When MnP-type NiSi in Pnma (-2% biaxial strain in the (001) plane) is calculated with DFT (LDA), the calculated band gap E_g is 0.0 eV. Experiment gives unstrained NiSi (Pnma) a band gap of 0 eV (a metal, no gap).
When Cd5ZnS3Se3 in P3m1 (+1% biaxial strain in the (0001) plane) is calculated with HSE06@PBE, the calculated band gap E_g is 1.5 eV.
We ran SCAN on ScBP2 in C2/m, monoclinic and found that its calculated band gap E_g is 0.0 eV.
When ordered In2S1.5Se1.5 in P2/m, monoclinic is calculated with HSE06@PBE, the calculated band gap E_g is 0.9 eV.
When ordered CdS0.5Se0.5 in P3m1, trigonal (ordered P3m1 structure with 38% unlike-atom pairs) is calculated with DFT-PBEsol, the calculated band gap E_g is 0.6 eV.
When ordered Sn0.5Ge0.5Si2N4 in Pm, monoclinic is calculated with RPBE, the calculated band gap E_g is 2.7 eV.
When ordered Hf0.5Ti0.5O2 in P4/nbm, tetragonal is calculated with GLLB-SC, the calculated band gap E_g is 5.2 eV. As measured, Hf0.5Ti0.5O2 (orthorhombic, Pbcn) has an optical gap of 3.42 eV (film, as deposited, indirect allowed transition, XPS Hf:Ti 0.48:0.52, optical absorption).
We ran PBE+U on Sr2VNbO6 in P4/mmm, tetragonal (biaxially strained by -2.25% in the (001) plane) and found that its calculated band gap E_g is 0.0 eV.
We ran PBE+D3 on silica (SiO2) in I4/mmm, tetragonal (under 6 GPa pressure) and found that its calculated band gap E_g is 5.4 eV. In the lab, SiO2 (quartz, P3121) at ambient pressure shows a band gap of 9.3 eV (single crystal, 298 K, indirect).
We ran WC on vanadium carbide (VC) in Fm-3m, cubic (fixed TiC cell) and found that its calculated band gap E_g is 0.0 eV. In experiments on unstrained VC (NaCl type, Fm-3m), the band gap is 0 eV (a metal, no gap).
We ran DFT-HSE06 on a sheet of WMoS4 (remark: doubtful: the k-points may have missed a band edge, or a crossing of bands) and found that its calculated band gap E_g is 0.3 eV.
We ran rev-vdW-DF2 on boron nitride (BN) in Fmm2, orthorhombic (+2.4% biaxial strain in (010), no Poisson relaxation) and found that its calculated band gap E_g is 3.2 eV. Experimentally, unstrained BN (h-BN, P63/mmc) has a band gap of 5.9 eV (approximate).
When HfMoO5 in Pm, monoclinic is calculated with DFT-r2SCAN, the calculated band gap E_g is 1.0 eV.
We ran DFT-PBE on ordered In0.5Ga0.125Al0.375N in Cm, monoclinic (+1% biaxial strain in (001), no Poisson relaxation) and found that its calculated band gap E_g is 0.7 eV.
We ran PBEsol0 on Mg2TiGeO6 in R3 and found that its calculated band gap E_g is 5.7 eV.
We ran DFT-HSE06 on InAl2P3 in P3m1, trigonal (under 2 GPa pressure) and found that its calculated band gap E_g is 1.9 eV.